PbSnI4 (space group P2/m), atomically thin sheet, 3-layer stack | PBE+D3(BJ) | valence band maximum below the vacuum level 5.87 eV
HgZnS2 (space group R3m), (11-20) slab, 7.9 Å thick film | LAK | valence band maximum below the vacuum level 6.22 eV
stishovite (silica) (space group P4_2/mnm), (0 0 1) slab, 8.0 Å thick film | HSE06@PBE | valence band maximum below the vacuum level 8.20 eV; vs measured: SiO2 (amorphous): ionisation energy = 9.4 eV
chalcopyrite AGSe (space group I-42d), (1 1 0) slab, 6.3 Å thick film | hybrid DFT (HSE06) | valence band maximum below the vacuum level 6.37 eV
CdZnSe2 (space group R3m), (11-20) surface, 10.3 Å film | DFT (PBEsol) | valence band maximum below the vacuum level 5.66 eV
rhombohedral tungsten disulfide, atomically thin sheet, 5-layer stack | PBE+D3(BJ) (remark: doubtful) | valence band maximum below the vacuum level 4.82 eV; vs measured: WS2 (R3m): ionisation energy = 5.74 eV (film, 1 layer)
Cs2AuCuO2 (space group C2/m), (0 1 0) slab, 5.8 Å thick film | r2SCANh | valence band maximum below the vacuum level 2.39 eV
monoclinic GaAlO3, (0 0 1) slab, 5.6 Å thick film | DFT (PBEsol) | valence band maximum below the vacuum level 6.70 eV
chalcopyrite zinc tin phosphide, (1 1 0) slab, 4.0 Å thick film | DFT (PBE) | valence band maximum below the vacuum level 5.32 eV; vs measured: ZnSnP2 (I-42d): ionisation energy = 5.2 eV
MgCdTe2 (space group P3m1), (11-20) slab, 9.1 Å thick film | DFT (PBEsol) | valence band maximum below the vacuum level 5.67 eV
BiSbTe3 (space group P2/m), atomically thin sheet, 1L nanosheet | HSE06@PBE | valence band maximum below the vacuum level 5.25 eV
InGaAl2Sb4 (space group Cm), (010) surface, 4.4 Å film | DFT-LDA | valence band maximum below the vacuum level 5.17 eV
Pb5SeTe4 (space group R-3m), (11-20) slab, 4.5 Å thick film | DFT (PBE) | valence band maximum below the vacuum level 4.58 eV
Ga3AsSb2 (space group Cmc2_1), (1 1 0) slab, 12.4 Å thick film | DFT (r2SCAN) | valence band maximum below the vacuum level 4.90 eV
rutile hafnia, (0 0 1) slab, 14.6 Å thick film | HSE06@PBE | valence band maximum below the vacuum level 6.84 eV
Zn2SSe (space group Cm), (0 1 0) slab, 9.7 Å thick film | DFT (PBEsol) | valence band maximum below the vacuum level 5.82 eV